DFT results

Rh7Zn (Fm-3m); PET-OMat-S (machine-learned potential); bulk modulus: 227 GPa
BaPdAs (P6̄m2, hexagonal); GW (G0W0 from PBEsol) (remark: doubtful: the average over energy may be far from the value at the Fermi level itself, and can even change the other way); density of states within about 0.2 eV of the Fermi level: 0.641 states/eV per atom
C₉H₇Sb₃ (P1̄, triclinic); r2SCAN+D3(BJ); volume: 12.6 Å³/atom
Zr₃Si₅C₈ (P3m1, trigonal); DFT-PBEsol; density: 4.265 g/cm³; mean distance to the nearest neighbour: 1.944 Å; lattice constant a: 3.237 Å; lattice constant c: 21.89 Å; mean distance from the Zr site to its 4 nearest neighbours: 2.133 Å
Ga₈P₄As₃Sb (P3m1, trigonal), +2% uniaxial strain along [11-20]; DFT-r2SCAN; energy relative to the unstrained cell: 3.047 meV/atom; uniaxial stress, positive in tension: 2.291 GPa
BaLa₂Ir (R3̄m, rhombohedral), +1% biaxial strain in the (0001) plane; r2SCAN+SOC; density of states within about 0.2 eV of the Fermi level: 0.886 states/eV per atom; energy relative to the unstrained cell: 1.515 meV/atom; mean in-plane stress, positive in tension: 0.590 GPa
SrHfGe₂O₆ (F4̄3m, cubic); DFT-r2SCAN; formation energy: -2.41 eV/atom
Pb3Ge5Se2Te6 (Cm), +0.5% uniaxial strain along [100]; DFT-HSE06; calculated band gap: 0.74 eV
LaMnO₃ (C2/m, monoclinic); DFT-r2SCAN (remark: not the ground state); largest spin moment on one atom: 3.294 μB; vs experimental value: LaMnO3 (orthorhombic, Pnma): ordered moment = 3.7 μB (for Mn, 4.2 K)
TiPt₂S₂Se₄ (P3̄m1, trigonal); DFT (LDA); density of states within about 0.2 eV of the Fermi level: 0.285 states/eV per atom
NaAg3TiTe4 (P-43m); PBEsol+SOC; calculated band gap: 0.94 eV
C₂₂H₁₄N₂ (P2₁/c, monoclinic); HSE06+D3; lattice constant a: 9.566 Å; lattice constant b: 5.238 Å; lattice constant c: 15.23 Å; density: 1.441 g/cm³; mean distance to the nearest neighbour: 1.156 Å; β of the conventional cell: 112.4 °
Chevrel-phase Mo₃Te₄; PET-OMat-S (machine-learned potential); formation energy: -0.26 eV/atom
MnPdTe (R3m); OFR2 (remark: doubtful: it includes the strain energy of another functional's geometry); formation energy: -0.27 eV/atom
triclinic CuWO4 (P-1), at 3 GPa; DFT-PBEsol; volume: 10.6 Å³/atom; vs experimental value: CuWO4 (P-1) at ambient pressure: volume = 11.10 Å³/atom (diffraction)
anatase (TiO₂), -0.5% uniaxial strain along [100]; DFT-HSE06; calculated smallest direct gap: 4.064 eV; median energy of the optical transitions: 8.065 eV; energy relative to the unstrained cell: 0.244 meV/atom; uniaxial stress, positive in tension: -1.271 GPa; vs experimental value: unstrained TiO2 (anatase, I41/amd): smallest direct gap = 3.98 eV (experiment quoted from earlier work)